Na2MgC2O6 [R-3m]
functional: evGW0@PBEsol
calculated band-gap energy: 7.40 eV

antiperovskite Ca3SnO [Pm-3m], +2.25% biaxial strain in the (110) plane
functional: HSE06 hybrid DFT
cell volume per atom: 23.4 Å3/atom
lab value: unstrained Ca3SnO (Pm-3m): volume 22.59 Å³/atom (diffraction)

orthorhombic Nb2RuCu [Cmmm]
functional: SevenNet-0 (machine-learned potential)
wavenumber of the lowest-lying optical phonon at the Brillouin zone centre (negative if imaginary): 18.72 cm-1

rhombohedral SbInSe2 [R-3m]
functional: PET-OMAD-S (machine-learned potential)
G_Hill: 18.21 GPa
VRH Young's modulus: 48.52 GPa
C11: 70.92 GPa
C12: 30.33 GPa
C13: 42.56 GPa
C33: 62.08 GPa

KRb3Ag4Se4 [I4mm], +3.6% shear strain between [001] and [110]
functional: DFT (PBEsol)
strain energy per atom: 1.138 meV/atom
stress in shear: 0.380 GPa

rhombohedral Zr3N2 [R-3m], at 1.5 gigapascals
functional: DFT-LDA
remark: doubtful: the average over energy may be far from the value at the Fermi level itself, and can even change the other way
mean density of states in a window of roughly ±0.2 eV centred on EF: 0.528 states/eV per atom

rhombohedral BiTlSe3 [R3m]
functional: PET-OMAD-S+D3(BJ) (machine-learned potential)
cell volume per atom: 25.3 Å3/atom

tetragonal CaCoRuGe2 [I-4m2]
functional: r2SCAN meta-GGA
wavenumber of the lowest-lying optical phonon at the Brillouin zone centre (negative if imaginary): 139.4 cm-1

hexagonal SrPt6B2 [P6/mmm]
functional: HSE06 hybrid DFT
mean density of states in a window of roughly ±0.2 eV centred on EF: 0.205 states/eV per atom

YScGe2O7 [C2], -2.4% biaxial strain in the (001) plane, other dimensions held
functional: DFT (PBEsol)
strain energy per atom: 14.77 meV/atom
average of the two in-plane principal stresses (tension taken as positive): -7.818 GPa

tetragonal SrMg2Sb2 [I4/mmm], using the SrMg2Bi2 cell parameters
functional: MN15-L
calculated band-gap energy: 0.52 eV

CoRuPd2Si2 [P-4m2]
functional: AM05
remark: doubtful: it includes the strain energy of another functional's geometry
mixing energy relative to CoPdSi and RuPdSi in the P4/nmm structure: -7.750 meV/atom

tetragonal AgZn2AlTe4 [I-42m]
functional: PET-OMat-S (machine-learned potential)
bulk elastic modulus: 42 GPa

trigonal Zr2Nb2CN [P3m1]
functional: DFT (PBEsol)
remark: without LO-TO splitting
highest-frequency Γ mode without LO–TO splitting: 594 cm-1

Pd4Ga [Cmmm]
functional: DFT-LDA
remark: doubtful: it includes the strain energy of another functional's geometry
formation enthalpy: -0.27 eV atom⁻¹

cubic NaCuS [F-43m]
functional: r2SCAN meta-GGA
formation enthalpy: -0.58 eV atom⁻¹

tetragonal Ga2At3 [I4_1/amd], ε_biax = +0.75% in the (110) plane
functional: TPSS
remark: doubtful
mean density of states in a window of roughly ±0.2 eV centred on EF: 0.143 states/eV per atom

Ba2SrCaAu [P4/mmm]
functional: DFT (PBEsol)
bulk resistivity at room temperature: 39.2 uOhm cm

rhombohedral Mg2BiSbO6 [R-3]
functional: SevenNet-0 (machine-learned potential)
wavenumber of the lowest-lying optical phonon at the Brillouin zone centre (negative if imaginary): 102.5 cm-1

orthorhombic BaAu2SnSe4 [I222]
functional: DFT (PBEsol)
remark: without LO-TO splitting
highest-frequency Γ mode without LO–TO splitting: 226 cm-1

PtAu3 [C2/m]
functional: DFT-LDA
cell volume per atom: 16.2 Å3/atom

tetragonal Cs5AgI4 [I4/mmm]
functional: PBEsol+D3(BJ)
hole effective mass (harmonic mean over directions): 0.726 m0

tetragonal RbKCdTe2 [I-4m2]
functional: mBEEF
cell volume per atom: 40.7 Å3/atom

Zr2PdSi2 [P4/mbm]
functional: DFT (PBEsol)
wavenumber of the lowest-lying optical phonon at the Brillouin zone centre (negative if imaginary): 109.8 cm-1
300 K lattice-scattering resistivity in the basal plane: 56.49 uOhm cm
c-axis resistivity due to electron-phonon scattering at 300 K: 76.19 uOhm cm
EPC constant λ: 0.398
electron mean free path (EMFP) at 300 K: 5.141 nm